{"formula": "Ba3SnTi2O9", "sg": "P4/mmm, #123", "case": "+1.6% uniaxial strain along [001]", "xc": "DFT (PBE)", "lattice parameter a [angstrom]": 4.075, "unit-cell parameter c [angstrom]": 12.42, "calculated density [g cm⁻³]": 6.202, "mean NN distance [angstrom]": 2.195, "shortest Sn–X distance (X in the first shell) [angstrom]": 2.038, "maximum first-shell Sn–neighbour separation r_max [angstrom]": 2.179}
{"formula": "PtPdSi2", "sg": "P21/m", "case": "-3% biaxial strain in the (001) plane", "xc": "MACE-MPA-0 (machine-learned potential)", "mean atomic volume [Å³ per atom]": 14.5}
{"formula": "MnSiCl6", "sg": "R3", "xc": "rev-vdW-DF2", "largest atomic spin magnetic moment [μ_B]": 4.384}
{"formula": "LaGeGa", "sg": "I-4m2, #119", "case": "on the lattice of LaGeSi", "xc": "DFT (PBE)", "D(E) averaged from about 0.2 eV below to about 0.2 eV above EF [states/eV per atom]": 0.409}
{"formula": "Ga3AlAs4", "sg": "R3m, #160", "case": "+4.5% uniaxial strain along [1-100]", "xc": "GFN1-xTB (tight binding)", "energy difference ΔE with respect to the unstrained lattice [meV atom⁻¹]": 11.11, "uniaxial stress (+ tensile, − compressive) [GPa]": 3.380}
{"formula": "MgH2", "sg": "Imma, #74", "case": "started as Imma", "xc": "PBE0+D3(BJ)", "computed band gap Eg [eV]": 4.78}
{"formula": "2H-Si", "xc": "PET-OMat-S (machine-learned potential)", "minimum optical phonon frequency ω_min at the Γ point (imaginary modes negative) [cm⁻¹]": 119.4}
{"formula": "Co3GaN", "sg": "Pm-3m, #221", "xc": "WC", "magnetic moment [μ_B/atom]": 0.48}
{"formula": "B3 HfN", "xc": "PET-MAD-S 1.6 (machine-learned potential)", "mean atomic volume [Å³ per atom]": 14.7, "measured": "HfN (Fm-3m): volume 11.53 Å³/atom (diffraction)"}
{"formula": "AgInCl4", "sg": "C2/m", "case": "-1.5% biaxial strain in the (100) plane", "xc": "HSE06 hybrid DFT", "computed band gap Eg [eV]": 2.70}
{"formula": "InAlO3", "sg": "P6_3/mmc, #194", "xc": "DFT (PBEsol)", "mean atomic volume [Å³ per atom]": 10.9}
{"formula": "NbTiV2Si4", "sg": "Pmmm, #47", "case": "-1% biaxial strain in the (010) plane", "xc": "DFT (PBEsol)", "D(E) averaged from about 0.2 eV below to about 0.2 eV above EF [states/eV per atom]": 0.630, "average in-plane normal stress (+ tensile, − compressive) [GPa]": -3.506}
{"formula": "KScNb2O6", "sg": "P4/mmm, #123", "xc": "DFT (PBE)", "mean atomic volume [Å³ per atom]": 12.8}
{"formula": "MoSn2S6", "sg": "C2/m, #12", "case": "-2% uniaxial strain along [100]", "xc": "optB88-vdW", "D(E) averaged from about 0.2 eV below to about 0.2 eV above EF [states/eV per atom]": 0.458, "spin polarisation of the electronic states near the Fermi level [%]": 43.58, "largest atomic spin magnetic moment [μ_B]": 0.555}
{"formula": "TiHfNbN3", "sg": "P3m1, #156", "xc": "PET-OMat-S (machine-learned potential)", "Hill shear modulus [GPa]": 127.0, "Hill Young's modulus EH [GPa]": 328.3, "elastic stiffness c11 [GPa]": 414.7, "elastic stiffness c12 [GPa]": 158.3, "elastic stiffness c13 [GPa]": 212.2, "elastic stiffness c33 [GPa]": 385.6}
{"formula": "covellite CuS", "sg": "P6_3/mmc, #194", "xc": "rev-vdW-DF2", "D(E) averaged from about 0.4 eV below to about 0.4 eV above EF [states/eV per atom]": 0.343}
{"formula": "rocksalt TmN", "xc": "DFT-LDA", "computed band gap Eg [eV]": 0.00}
{"formula": "ScInN2", "sg": "P4/mmm, #123", "case": "-1% uniaxial strain along [001]", "xc": "HSEsol", "computed smallest valence-to-conduction band gap at the same k-point [eV]": 2.194}
{"formula": "Mo2S3Se", "case": "ultrathin sheet", "xc": "DFT-LDA", "remark": "doubtful", "ionization energy [eV]": 5.81}
{"formula": "SiGe", "sg": "Pnma", "xc": "PBE0", "computed smallest valence-to-conduction band gap at the same k-point [eV]": 1.541}
{"formula": "GeZnO2", "sg": "P3m1, #156", "xc": "rev-vdW-DF2", "remark": "doubtful: the gap is so narrow that the bands may be inverted", "orientationally averaged effective hole mass (harmonic average) [m_e]": 0.750}
{"formula": "MgZn3O4", "sg": "P3m1, #156", "case": "-1.2% biaxial strain in the (11-20) plane", "xc": "PBE0@PBE", "computed band gap Eg [eV]": 3.75, "measured": "Mg0.25Zn0.75O (alloy, wurtzite, P63mc): band gap 3.8 eV (film, 300 K, optical absorption)"}
{"formula": "ZrGa2-type TiAl2", "case": "-1.5% biaxial strain in the (001) plane", "xc": "DFT-LDA", "mean atomic volume [Å³ per atom]": 14.9, "measured": "unstrained TiAl2 (Cmmm): volume 16.09 Å³/atom (diffraction)"}
{"formula": "Pb2SSe", "sg": "R-3m", "xc": "MACE-MPA-0 (machine-learned potential)", "total-energy difference E − E_C2/m [meV atom⁻¹]": -0.62}